K7CaLu2B15O30 (R32): theory against experiment

### Volume
| source | value | notes |
|---|---|---|
| DFT-r2SCAN | 13.53 Å³/atom | calculated |
| lab | 13.51 Å³/atom | 296 K, diffraction |